Calculated properties

With PBEsol, we obtain for GaIn2AlN4 (Cmmm) (on the lattice of ScIn2AlN4) a lowest optical phonon at the zone centre (negative if imaginary) of -198.9 cm⁻¹.
With HSE06, we obtain for NaCdSb (P63/mmc) a volume of 28.7 Å³ per atom.
With PBEsol, we obtain for Li2RuIn (No. 216) a lowest optical phonon at the zone centre (negative if imaginary) of 176.0 cm⁻¹, an electron-phonon coupling constant λ of 0.238 and an electrons' mean free path at 300 K of 10.00 nm.
With PET-OMAD-S (machine-learned potential), we obtain for AlBP2 (No. 156) (at a pressure of 6 GPa) a volume of 14.9 Å³ per atom.
Calculations on Ba4Zn2SbAsBi2 (No. 8) (constrained to the Sr4Zn2SbAsBi2 lattice) with HSE06 yield a calculated smallest direct gap of 0.672 eV.
With GW (G₀W₀@r2SCAN), we obtain for In4AlAs5 (R3m) a calculated band gap of 0.80 eV.
With r2SCAN, we obtain for Co2HfSi2 (No. 139) (biaxially strained by +0.75% in the (100) plane) a density of states within about 0.2 eV of the Fermi level of 0.424 states/eV per atom, an energy relative to the unstrained cell of 1.690 meV/atom and a mean in-plane stress, positive in tension of 2.784 GPa.
Calculations on HfTiMoPt (No. 99) with HSE06 yield a calculated band gap of 0.00 eV.
Calculations on In4Al2AsSb5 (P3m1) (+2% biaxial strain in the (0001) plane) with r2SCAN+D3(BJ) yield an energy relative to the unstrained cell of 8.009 meV/atom and a mean in-plane stress, positive in tension of 1.968 GPa.
Calculations on Sb2Ga2AlN5 (No. 160) with PBEsol yield a density of states within about 0.2 eV of the Fermi level of 0.525 states/eV per atom.
With HLE17, we obtain for AuCu2PSe4 (No. 121) an electron effective mass of 0.07 electron masses.
Calculations on Sr2Ru4Si3Ge (No. 38) (at a pressure of 2.5 GPa) with HSE06 yield a volume of 17.9 Å³ per atom.
Calculations on Rb2K2BeAsP (No. 160) (uniaxially strained by -3% along [11-20]) with r2SCAN yield a volume of 34.9 Å³ per atom.
With r2SCAN, we obtain for cubic scandium nitride (uniaxially strained by +4.5% along [111]) (remark: without LO-TO splitting) a highest zone-center phonon of 268 cm⁻¹. As measured, ScN (Fm-3m) has a highest zone-centre phonon of 340.7 cm⁻¹ (film, spectroscopic ellipsometry).
With r2SCAN, we obtain for TiPtSi (No. 189) a density of 10.11 g/cm³, a mean distance to the nearest neighbour of 2.493 Å, a lattice constant a of 6.387 Å, a lattice constant c of 3.778 Å and a shortest distance from Pt to another atom of 2.395 Å.
With PBEsol, we obtain for Ag2In2Zr2Te3Se3 (No. 6) a formation energy of -0.60 eV per atom.